DFT results

DFT (PBEsol) run on ScNbO4 [I41/a], (001) surface, 10.6 Å film finished: calculated lowest direct bandgap = 3.364 eV; vs experiment: bulk ScNbO4 (monoclinic wolframite-type, P2/c): band gap = 4.8 eV (powder, UV-vis diffuse reflectance)
PBE+D3(BJ) run on SSeSn [No. 12], 2D sheet, number of layers: 1 finished: valence band maximum below the vacuum level = 6.12 eV
WC run on Co3LiO6 [No. 12], V(Co)[0] (site 2 of 2), cell size N_atoms = 30 finished: calculated E_LUMO − E_HOMO = 0.000 eV
PET-MAD-S 1.6 (machine-learned potential) run on LuO3Y (11-20) surface [No. 194], thickness t = 7.3 Å finished: surface energy = 1.42 J/m^2
DFT (PBEsol) run on Sc2Ni2SnTe [R3m] finished: volume = 18.5 Å^3/atom
HSE06 hybrid DFT run on CdHgSe2 (11-20) surface [No. 156], thickness t = 8.8 Å finished: electron affinity (EA) = 4.40 eV
DFT (PBE) run on Al3InN6Sc2 [No. 156] finished: mean electronic dielectric constant ε∞ = 5.856
DFT (PBEsol) run on pyrite-type CdSe2 [Pa-3], P substituting for Se, 1 in 16 finished: calculated widest band gap in the vicinity of the Fermi level = 0.519 eV, calculated E_LUMO − E_HOMO = 0.000 eV
HSE06 hybrid DFT run on scacchite (Cl2Mn), 2D sheet, 3 ML (remark: not the ground state; doubtful: the step to a band edge, which was taken from another method's bands, may not hold here) finished: calculated Eg = 4.51 eV
rSCAN run on BO4Sb (100) surface [No. 82], thickness t = 12.0 Å (remark: doubtful: it includes the strain energy of another functional's geometry) finished: surface energy = 1.26 J/m^2
MEAM (force field) run on FeCoNi [C2/m] finished: B0 = 202 GPa; vs experiment: FeCoNi (alloy, Fm-3m): bulk modulus = 177 GPa (from single-crystal sound velocities)
DFT (PBE) run on LiInO2 [I41/amd], neutral O vacancy, under +1.2% of biaxial strain in the (001) plane, 32-atom cell, from the pure elements (remark: doubtful: it includes the strain energy of another functional's geometry) finished: formation energy E_f = 3.81 eV
DFT (PBE) run on Sb2Se3, sheet finished: a = 4.037 Å, b-axis length = 10.48 Å, distance between the outermost atomic planes = 5.872 Å
SevenNet-0+D3(BJ) (machine-learned potential) run on Cl4Hf [No. 13] finished: enthalpy of formation = -2.02 eV atom⁻¹; vs experiment: formation enthalpy = -236.66 kcal/mol, or -2.0525 eV/atom (298 K, chlorination calorimetry)
DFT (PBE) run on thortveitite-type Cd2O7V2 (110) surface, thickness t = 5.5 Å finished: calculated Eg = 2.55 eV
PET-OMat-S (machine-learned potential) run on CsF6HgMnRb [No. 216] finished: maximum zone-centre vibrational frequency of the computational cell = 389.9 cm-1